DFT results

At the r2SCAN level, Ga3AlN2P2 [Cm] shows a lattice parameter along the a axis of 12.85 Å, a unit cell dimension b of 3.504 Å, a cell length c of 6.077 Å, a volumetric mass density of 4.446 g cm⁻³, an avg. NN distance rNN of 2.060 Å and a ∠(a, c) of the conventional cell of 117.1 °.
Experiment gives Bi2S3 (Pnma) a volume of 25.11 Å³/atom (diffraction). At the AM05 level, Bi₂S₃ (bismuth(III) sulfide) [R3̄c] shows an atomic volume of 27 Å^3/atom.
According to PBEsol, Cu₃GeS₄ [I4̄2m] has an intrinsic resistivity at 300 K of 27 μΩ·cm.
At the vdW-DF3-opt1 level, ZnMgSc₂ [P4/mmm] shows an atomic volume of 20 Å^3/atom.
According to PET-OMAD-S (machine-learned potential), Sr3Zn [P4/mmm] has a formation enthalpy of -0.1 eV per atom.
In the lab, Co2As2O7 (P-1) at ambient pressure shows a volume of 11.81 Å³/atom (295 K, diffraction). At the HISS level, beta-cobalt pyroarsenate [C2/m] (at 10 GPa) shows an atomic volume of 11 Å^3/atom.
According to PBEsol, Ni₃S [Cmcm] (+1.5% biaxial strain in the (001) plane) (remark: without LO-TO splitting) has a highest Γ-point phonon frequency of 434 cm^-1.
At the HSE06+D3(BJ) level, GaIn₅Se₃S₃ [P3m1] (+2.25% biaxial strain in the (0001) plane, other dimensions held) (remark: without LO-TO splitting) shows a highest Γ-point phonon frequency of 282 cm^-1.
At the r2SCAN-L level, Pd9MgZn2 [P-3m1] shows an atomic volume of 15 Å^3/atom.
At the PBEsol level, Heusler SnRu₂Zr (-0.5% biaxial strain in the (001) plane) (remark: without LO-TO splitting) shows a highest Γ-point phonon frequency of 217 cm^-1.
At the TPSS level, GaAu [Pnma] (remark: doubtful: it includes the strain energy of another functional's geometry) shows a formation enthalpy of -0.2 eV per atom.
At the PBEsol level, Bi₂SrBaS₅ [Cm] shows a min. optical phonon freq. at Γ (imag. as negative) of 59.01 cm^-1, an average high-frequency dielectric constant of 9.723 and a mean long-wavelength refractive index of 3.118.
According to MN15-L, Pd₃W [I4/mmm] (at 5 GPa) has a density of states within about 0.2 eV of the Fermi energy of 0.627 states/eV per atom and a mean carrier speed at the Fermi energy of 4.202 10⁵ m/s.
At the BEEF-vdW level, ZnCuPt₂ [Fm3̄m] shows a calculated band gap Eg of 0.0 eV.
According to PBEsol, V₃Ti₂C₄ [C2/m] has a min. optical phonon freq. at Γ (imag. as negative) of 223.5 cm^-1.
At the LDA level, Na2Li2CaP2 [R-3m] (-0.8% uniaxial strain along [1-100]) shows an atomic volume of 18 Å^3/atom.
At the r2SCAN level, Ti₂NbZrN₄ [Pmm2] shows an intrinsic resistivity at 300 K of 34 μΩ·cm.
According to HSE06, SrMg2H6 [P4/mmm] has a θD^el of 498.3 K.
In the lab, unstrained KAsF6 (R-3) shows a volume of 14.17 Å³/atom (291 K, diffraction). According to LDA, KAsF₆ (potassium hexafluoroarsenate) [R3̄] (+3% uniaxial strain along [0001]) has an atomic volume of 13 Å^3/atom.
Measurements on InP (F-43m) find a volume of 25.03 Å³/atom (diffraction). According to r2SCAN+D3(BJ)-ATM, InP (indium phosphide) has an atomic volume of 25 Å^3/atom.
According to PBEsol, CuRbSe [I4/mmm] (remark: doubtful: the cell is unstable against strain in DFT) has a second-order elastic constant C11 of 16.33 GPa, a second-order elastic constant C12 of 12.99 GPa, a second-order elastic constant C13 of 3.01 GPa, a second-order elastic constant C33 of 41.74 GPa and a second-order elastic constant C44 of -5.64 GPa.
According to TASK, In₂AsN [P4/mmm] (at 2 GPa) has a density of states within about 0.2 eV of the Fermi energy of 0.376 states/eV per atom and a mean carrier speed at the Fermi energy of 5.031 10⁵ m/s.
According to PBEsol, ZrScSi₄ [F4̄3m] has a B0 of 125 GPa.
According to r2SCAN, WV₄Ti [F4̄3m] (-1% biaxial strain in the (001) plane) has a min. optical phonon freq. at Γ (imag. as negative) of 125.2 cm^-1.